Simulation summary

When Hf<sub>5</sub>Si<sub>4</sub>N [#166] is calculated with PBEsol, the E<sub>f</sub> is -0.73 eV atom⁻¹. We ran PBE on B1 AlN (keeping the TiN lattice) and found that its compression modulus is 146 GPa. As measured, unstrained AlN (Fm-3m) has a bulk modulus of 295 GPa (powder, diamond anvil cell equation of state). When ordered Hg<sub>0.5</sub>Cd<sub>0.5</sub>Se [#156] is calculated with PBEsol, the compression modulus is 52 GPa. We ran r2SCAN on Ba<sub>2</sub>AlTaO<sub>6</sub> [#123] (+2% (001) biaxial strain, out-of-plane dimension fixed) (remark: doubtful) and found that its hole eff. mass (directional harmonic avg.) is 1.422 m0. When PtAu<sub>4</sub> [#229] is calculated with LDA (remark: doubtful), the DOS within ~0.2 eV of E<sub>F</sub> is 0.466 states/eV per atom. We ran PW91 on WNbIrPt [#25] (keeping the WMoIrPt lattice) and found that its theoretical VBM–CBM gap is 0.00 eV. When MoSeO<sub>4</sub> [#10] is calculated with LDA, the volume is 11.3 A^3/atom. We ran PBE on a two-dimensional crystal of HfVS<sub>4</sub> and found that its magnetic moment per atom is 0.17 μ_B/atom.